First-principles data

formula	space group	case	expt.	theory	remark	result
CuNi4Ti	R3m	-	-	OFR2	-	density of states within about 0.4 eV of the Fermi level 1.088 states/eV per atom; energy of mixing from TiCu5 and TiNi5 in the F-43m structure 4.382 meV/atom
Cl4Cs2Mg(001) surface	I4/mmm	8.4 Å thick layer	-	N12-SX	doubtful: it includes the strain energy of another functional's geometry	surface energy 0.07 J/m²
GaAl3N4	Cc	neutral Ga-on-Al antisite (site 3 of 3), 32-atom cell	GaAl3N4 (alloy, P63mc): band gap 5.2 eV (film, doped, 295 K, photoluminescence)	HSE06	-	computed widest gap near the Fermi level 4.486 eV; computed gap between filled and empty levels 4.486 eV
Hf3TiIn	Cmcm	(110) surface, 8.1 Å film	-	HSE06	-	work function 3.75 eV
CuHfPdSi2(100) surface	I-4m2	3.8 Å thick layer	-	HSE12s	doubtful: it includes the strain energy of another functional's geometry	surface energy 1.92 J/m²
Ba2BiLi2Sb(11-20) surface	P-6m2	4.9 Å thick layer	-	HSE06	-	electron affinity 1.94 eV
BaCuSr2	R3m	potassium dopant on a strontium site (site 2 of 2), 1 out of 14	-	LDA	doubtful: it includes the strain energy of another functional's geometry	substitution energy 0.77 eV
Al3Co2Zn	P4/mmm	-	-	GGA-PBEsol	-	density of states within about 0.2 eV of the Fermi level 0.481 states/eV per atom; spin polarisation near the Fermi level 19.52 %; shear modulus (Hill average) 53.95 GPa; Young's modulus (Hill average) 142.7 GPa; elastic constant C11 193.5 GPa; elastic constant C12 115.3 GPa
MgRh2Ta	P4/mmm	hafnium dopant on a tantalum site, 1 out of 8	-	r²SCAN	-	substitution energy -1.38 eV
Pd5Sn	-	(110) film, about 9 Å thick ({111} on the underlying cubic axes), with Ni for the outermost Pd	-	HSEsol	-	density of states within about 0.2 eV of the Fermi level 0.322 states/eV per atom; spin polarisation near the Fermi level -5.85 %; largest spin moment on one atom 1.033 μB
Fe3RuZn12	Amm2	-	-	PBEsol+DMFT	not the ground state	largest lasting moment of a d shell in the paramagnet 1.719 μB; largest instantaneous moment of a d shell 2.086 μB
A15 GeMo3	-	yttrium dopant on a molybdenum site, 1 out of 24	-	r²SCAN	-	density of states within about 0.4 eV of the Fermi level 0.478 states/eV per atom
GaGeSnY2	P21/m	neutral gallium vacancy defect, 30-site supercell, all Δμ = 0 relative to the elemental phases	-	SevenNet-0 (machine-learned potential)	-	formation energy 0.75 eV
NiRh3	Pmmm	-	-	GGA-PBEsol	-	lowest optical phonon at the zone centre (negative if imaginary) 132.2 cm⁻¹
Nb2Ru(10-10) surface	P-3m1	7.8 Å thick layer	-	MS1	-	density of states within about 0.2 eV of the Fermi level 0.988 states/eV per atom
GeNiZr4	I422	tin dopant on a germanium site, 1 out of 4	-	r²SCAN	-	density of states within about 0.4 eV of the Fermi level 1.082 states/eV per atom